First-principles data

We ran r2SCAN on Rb2PtSe2 (space group Immm) (+1.2% biaxial strain in the (100) plane) and found that its theoretical smallest direct gap is 1.853 eV.

When Ca$_6$Si$_2$O (space group #225) is calculated with SevenNet-l3i5 (machine-learned potential), the formation energy is -0.9 eV/atom.

We ran PET-OMat-S (machine-learned potential) on the Cu-Ni compound Cu$_3$Ni (space group #194) and found that its formation energy is 0.0 eV/atom.

When silver copper scandium selenide (AgCuSc$_2$Se$_4$) (space group #121) (uniaxial strain ε = +1.5% along [001]) is calculated with r2SCAN, the lowest optical phonon at the zone centre (negative if imaginary) is 28.02 cm⁻¹, the mean electronic relative permittivity is 7.171 and the long-wavelength refractive index (mean over directions) is 2.678.

When CeAgO (space group P4/nmm) is calculated with PBEsol+U, the density of states within about 0.2 eV of the Fermi level is 0.216 states/eV per atom, the spin polarisation near the Fermi level is 39.02 % and the largest spin moment on one atom is 0.933 μB.

We ran MACE-MPA-0 (machine-learned potential) on BaSr4Mg (space group P4/mmm) and found that its volume is 50 Å³/atom.

We ran r2SCAN on sodium lithium zirconium selenide (NaLi$_3$ZrSe$_4$) (space group #215) and found that its volume is 28 Å³/atom.

We ran r2SCAN on lanthanum yttrium copper sulfide (LaYCu$_2$S$_4$) (space group #164) (biaxial ε$_∥$ = +0.75%, (11$\bar{2}$0) plane) and found that its volume is 28 Å³/atom.

We ran r2SCAN on Al$_3$NAs$_2$ (space group #119) (biaxially strained by +4.5% in the (001) plane, cell otherwise fixed) and found that its energy relative to the unstrained cell is 49.67 meV/atom and its mean in-plane stress, positive in tension is 9.123 GPa.

We ran r2SCAN on K$_2$NaLiZn$_2$O$_4$ (space group #8) (remark: without LO-TO splitting) and found that its highest zone-center phonon frequency is 584 cm-1.

When Al2AsPSe8 (space group P1) (on the lattice of Sc2AsPSe8) is calculated with rVV10, the theoretical band gap is 0.3 eV.

We ran PBE0 on B5P2AsBi2 (space group C2) and found that its theoretical band gap is 2.2 eV.

When Zn2GeSiBiSb3 (space group P1) is calculated with PET-OMAD-S (machine-learned potential) (remark: without LO-TO splitting), the highest zone-center phonon frequency is 319 cm-1.

When the Y-Co-Sn compound YCo$_2$Sn (space group #225) is calculated with HSE06 (remark: doubtful), the lowest optical phonon at the zone centre (negative if imaginary) is 137.1 cm⁻¹.

Experiment gives BaN2 (C2/c) a formation enthalpy of -41 kcal/mol (298 K). When BaN2 (space group C2/c) is calculated with SevenNet-0 (machine-learned potential), the formation energy is -0.6 eV/atom.

When the Cu-In compound Cu$_2$In (space group #15) is calculated with PBEsol, the lowest optical phonon at the zone centre (negative if imaginary) is 46.28 cm⁻¹.

We ran HSE06 on AgNi2Cu3 (space group P6/mmm) and found that its formation energy is 0.3 eV/atom.

We ran PBEsol+D3 on MgHgBeS3 (space group Imm2) and found that its mean electron effective mass is 0.19 m_e.

When the Rh-Pd compound RhPd$_3$ (space group #139) is calculated with PBEsol, the mean Fermi velocity is 2.682 10⁵ m/s, the spin polarisation near the Fermi level is 3.11 %, the resistivity times mean free path, ρλ (mean over directions) is 5.102 10⁻¹⁶ Ω m², the resistivity times mean free path, ρλ (in the basal plane) is 4.764 10⁻¹⁶ Ω m² and the resistivity times mean free path, ρλ (along c) is 5.947 10⁻¹⁶ Ω m².

When thallium sodium iridium fluoride (Tl$_2$NaIrF$_6$) (space group #225) is calculated with HSE06, the theoretical smallest direct gap is 3.600 eV.

When Ga5N2Sb3 (space group R3m) is calculated with BEEF-vdW, the formation energy is 0.2 eV/atom.

Experimentally, FeAs2 (Pnnm) at ambient pressure has a Debye temperature of 510 K (single crystal, calorimetric, specific heat). We ran PBEsol on FeAs2 (space group Pnnm) (at 8 GPa) and found that its elastic Debye temperature is 560.7 K.

We ran PBEsol on lead molybdenum fluoride (PbMoF$_6$) (space group #148) and found that its lowest optical phonon at the zone centre (negative if imaginary) is 59.36 cm⁻¹.

When NaLi$_3$Be$_2$TeS$_3$ (space group #8) is calculated with HSE06, the density is 2.572 g/cm³, the mean distance to the nearest neighbour is 2.321 Å, the lattice constant a is 12.05 Å, the lattice constant b is 5.509 Å, the lattice constant c is 6.326 Å and the β of the conventional cell is 118.6 °.

When Mn$_4$HgSTe$_4$ (space group #160) (at the lattice parameters of Mg$_4$HgSTe$_4$) is calculated with HSE06, the largest spin moment on one atom is 4.709 μB.

In experiments on unstrained Bi2Se2Te (R-3m), the volume is 29.43 Å³/atom (diffraction). When skippenite (Bi2Se2Te) (space group R-3m) (-0.75% biaxial strain in the (0001) plane) is calculated with LDA, the volume is 29 Å³/atom.

We ran r2SCAN+SOC on ordered Ba$_2$Sb$_{0.25}$As$_{0.75}$ (space group #38) and found that its density of states within about 0.4 eV of the Fermi level is 0.562 states/eV per atom and its energy of mixing from Ba2As and Ba2Sb in the I4/mmm structure is 8.173 meV/atom.

We ran OFR2 on LaAg2Al2 (space group I4/mmm) (at 1.5 GPa) and found that its volume is 21 Å³/atom.

When the Hf-Sc-Co compound HfSc$_3$Co$_2$ (space group #42) is calculated with r2SCAN, the formation energy is -0.2 eV/atom.

When the Ba-Zn-Sn compound BaZnSn (space group #194) is calculated with PET-OMAD-S (machine-learned potential), the formation energy is -0.5 eV/atom.

We ran HSE06 on tantalum tin selenide (TaSnSe$_2$) (space group #187) and found that its density of states within about 0.4 eV of the Fermi level is 0.349 states/eV per atom.

When IrNbHf2O8 (space group Cmm2) is calculated with PBEsol (remark: doubtful), the mean electron effective mass is 0.65 m_e.